compound	space group	case	functional	remark	result	measured
ordered Ta0.5Nb0.5P	#44	(010) in-plane biaxial strain of -3%	PBEsol	without LO-TO splitting	maximum zone-center phonon frequency (no LO-TO splitting) 419 cm⁻¹	-
ordered Sn0.5Ge0.5	#51	-	PBEsol	-	polycrystalline shear modulus in the Voigt-Reuss-Hill approximation 26.63 GPa; Young's modulus (Voigt–Reuss–Hill average) 68.11 GPa; VRH Poisson's ratio 0.279; Vickers hardness (empirical model) 4.021 GPa; aggregate compressional wave velocity VP 3.973 km s⁻¹; vt (polycrystal) 2.200 km s⁻¹	-
SrGa2	P6/mmm	+1.6% uniaxial strain along [1-100]	PBEsol	-	mean atomic volume 25.6 Å3/atom	-
Ga2ZnSiO6	#87	-	LDA	-	calculated lowest direct band-gap energy E_dir 1.142 eV	-
BiTiSr2O6	#123	-	LDA	-	mean atomic volume 13.4 Å3/atom	-
Mo7CrN8	Cm	-1% biaxial strain in the (001) plane	PET-OMat-S (machine-learned potential)	-	mean atomic volume 9.8 Å3/atom	-
PbRbI3	#63	-	HSE06	-	calculated band gap Eg 3.07 eV	-
SnIn3	#59	-	PBE	-	mean atomic volume 28.1 Å3/atom	-
Mn3SbO4F3	R3	-	PBE+U	-	mean atomic volume 22.5 Å3/atom	-
VHfO4	#166	-	CHGNet 0.3.0 (machine-learned potential)	-	C11 300.0 GPa; C12 213.8 GPa; C13 221.0 GPa; C33 335.6 GPa; C44 120.4 GPa	-
AlGa6P2As5	#160	ε_[0001] = +1%, uniaxial	r2SCAN	-	a-axis lattice constant 3.958 Å; unit-cell parameter c 68.64 Å; mass density 4.717 g/cm³; average nearest-neighbor distance 2.418 Å; d_min(As–first shell) 2.438 Å; longest center-to-vertex distance in the As coordination polyhedron 2.469 Å	-
ordered W0.8Mo0.2N	#187	ε_[0001] = +0.5%, uniaxial	SCAN	-	density of electronic states g(E) within roughly 0.2 eV on either side of the Fermi level 0.511 states/eV per atom	-
TiScLa2O6	#123	-	r2SCAN	doubtful	maximum spin magnetic moment on a single atom 0.536 μ_B	-
KScPb2O6	Amm2	on the lattice of KScTi2O6	LDA	doubtful	hole conductivity effective mass (directional harmonic mean) 1.435 m_e	-
wurtzite ZnO	#186	-	PBE	-	wavenumber of the lowest-lying optical phonon at the Brillouin zone centre (negative if imaginary) 110.1 cm⁻¹	-
NiCo4Rh	#156	-	PBE	-	net spin moment 1.31 μB/atom	-
TiGeC2	#156	-	SevenNet-l3i5 (machine-learned potential)	-	C44 41.66 GPa; VRH Poisson's ratio 0.349; aggregate compressional wave velocity VP 7.328 km s⁻¹; vt (polycrystal) 3.526 km s⁻¹; Debye temperature from elastic constants 504.8 K	-
rock-salt GeTe	Fm-3m	-	PBEsol	-	mean atomic volume 26.2 Å3/atom	volume = 27.16 Å³/atom (diffraction)
PdPtSi2	#31	-	MACE-MPA-0 (machine-learned potential)	-	heat of formation -0.63 eV per atom	-
AlCdZn	#99	-	PBEsol	-	heat of formation 0.10 eV per atom	-
HfBaGe	#129	-	LDA	-	calculated band gap Eg 0.00 eV	-
ordered In0.25Ga0.25Al0.5N	#111	ε_[100] = -1%, uniaxial	PBE	-	unit-cell parameter c 4.610 Å; mass density 5.050 g/cm³; average nearest-neighbor distance 1.958 Å; d_min(Ga–first shell) 1.992 Å; longest center-to-vertex distance in the Ga coordination polyhedron 1.992 Å; mean lateral strain ε_lat 0.361 %	-
Ag2GaAlS4	I-4	+0.8% biaxial strain in the (001) plane	r²SCANh+D4	-	calculated band gap Eg 2.65 eV	-
CaCd	Pm-3m	on the lattice of SrCd	r2SCAN	-	density of electronic states g(E) within roughly 0.2 eV on either side of the Fermi level 0.703 states/eV per atom; Fermi-surface average of vF 7.364 10⁵ m/s	-
Cu2Cr6CN	#225	(111) in-plane biaxial strain of +1.2%	CHGNet 0.3.0 (machine-learned potential)	-	strain energy per atom 2.268 meV atom⁻¹; average in-plane stress (tensile positive) 2.412 GPa	-
NbHf5C3N3	#156	(0001) in-plane biaxial strain of +0.5%	PBE	-	mean atomic volume 12.0 Å3/atom	-
Ti2MoPtSi4	Pm	+2% biaxial strain in the (001) plane	WC	-	calculated band gap Eg 0.00 eV	-
LiH	Fm-3m	-	GW (G₀W₀@PBE)	-	calculated lowest direct band-gap energy E_dir 4.851 eV	-
NbSeTe	-	sheet	PBEsol	without LO-TO splitting	maximum zone-center phonon frequency (no LO-TO splitting) 282 cm⁻¹	-
Mn2CdBaO6	#187	-	LDA	-	maximum spin magnetic moment on a single atom 2.570 μ_B	-
NbCu3Se3S	#160	-	PBEsol	-	mass density 5.363 g/cm³; average nearest-neighbor distance 2.353 Å; a-axis lattice constant 7.782 Å; unit-cell parameter c 9.786 Å; Nb-site bond length averaged over the 4 nearest neighbours 2.408 Å	-
Pt7Ge2Si2	#156	-	SevenNet-l3i5 (machine-learned potential)	-	wavenumber of the lowest-lying optical phonon at the Brillouin zone centre (negative if imaginary) -48.65 cm⁻¹	-